Calculations on GeSi2N4 (space group Pm) (-0.8% axial strain in the [100] direction) with DFT (PBEsol) yield a lattice parameter along the a axis of 7.701 Å, a lattice parameter b of 2.969 Å, a lattice parameter c of 7.773 Å, a mass density of 3.970 g/cm3, an average nearest-neighbor distance of 1.753 Å and a shortest N nearest-neighbour distance of 1.723 Å.
In the lab, unstrained SiC (cubic, F-43m) shows a smallest direct gap of 6.0 eV (300 K). With GW (G0W0 from LDA), we obtain for 3C-carborundum (-1% axial strain in the [001] direction) a calculated E_g^dir of 5.704 eV.
As measured, CdO (rocksalt, Fm-3m) has a highest zone-centre phonon of 262 cm⁻¹ (infrared measurements). With DFT-LDA, we obtain for CdO (space group F-43m) (remark: without LO-TO splitting) a highest-frequency Γ mode without LO–TO splitting of 354 1/cm.
Calculations on zinc tin nitride (space group P-6m2) (in the unit cell of ZnGeN2) with PBE+D3(BJ) yield an average nearest-neighbor distance of 1.879 Å and an avg. NN distance at the Sn site (3 neighbors) of 1.879 Å.
With MACE-MPA-0 (machine-learned potential), we obtain for K2PbSiTe4 (space group C2/m) (ε_biax = +0.75% in the (001) plane) a volume per atom of 34.4 A^3/atom.
Calculations on Fe2Co5Pt3 (space group P3m1) with PW91 yield a magnetization M of 1.41 Bohr magnetons per atom.
With DFT-LDA, we obtain for MgIn2H8 (space group P-3m1) a volume per atom of 13.4 A^3/atom.
With DFT (PBE), we obtain for Li2NbBiO6 (space group R3) (+1% biaxial strain in the (0001) plane) a calculated band-gap energy of 0.00 eV.
Calculations on TlGaSeTe (space group P-6m2) (P = 1 GPa) with PBE+D3(BJ) (remark: doubtful: the gap is so narrow that the bands may be crossed or inverted) yield a calculated E_g^dir of 0.024 eV.
With revPBE, we obtain for Na2TaNbO6 (space group Amm2) (remark: doubtful) a directional harmonic mean hole mass ⟨1/m_h*⟩⁻¹ of 4.913 m₀.
Calculations on NbWS2Se2 (space group P-6m2) with GFN1-xTB (tight binding) yield a mean density of states in a window of roughly ±0.2 eV centred on E_F of 0.844 states/eV per atom.
Experiment gives ScN (Fm-3m) an electronic permittivity of 8.3 (film, spectroscopic ellipsometry) and a refractive index of 2.46. Calculations on h-ScN (space group P63/mmc) with DFT (PBE) (remark: doubtful) yield a relative permittivity ε_r (electronic contribution, averaged over directions) of 8.034 and a zero-frequency electronic refractive index (directional average) of 2.834.
Calculations on Cd2ZnSeTe2 (space group Imm2) with SevenNet-0 (machine-learned potential) yield a volume per atom of 31.8 A^3/atom.
With DFT (PBE), we obtain for Hf3Si3N8 (space group C2) (remark: doubtful: it includes the strain energy of another functional's geometry) a formation energy of -1.28 eV per atom.
Calculations on Ba2Sr2Mn3O10 (space group I4/mmm) with PBE+U yield a formation energy of -2.52 eV per atom.
With CHGNet 0.3.0 (machine-learned potential), we obtain for TiTa (space group Cmmm) (-1.2% uniaxial strain along [100]) a lowest optical phonon frequency at Γ (imaginary shown as negative) of 62.26 1/cm.